First-principles data

Calculations on SnCSi6 (R3m) with PBE yield a Voigt–Reuss–Hill shear modulus of 56.50 GPa, a polycrystalline Young's modulus (Hill) of 140.7 GPa, a c11 of 173.2 GPa, a c12 of 56.02 GPa, a c13 of 47.25 GPa and a c33 of 180.5 GPa. With HSE06, we obtain for Sr2TiPbO6 (No. 123) a calculated bandgap energy of 1.13 eV. Calculations on CoF2 (No. 136) with PBEsol+U yield a maximum site-projected spin moment of 2.745 μ_B. In experiments on CoF2 (P42/mnm), the ordered moment is 2.57 μB (for Co, at a low temperature). Calculations on Ni3Ag3Sn2 (No. 6) with WC yield a density of electronic states g(E) within roughly 0.2 eV on either side of the Fermi level of 0.525 states/eV per atom.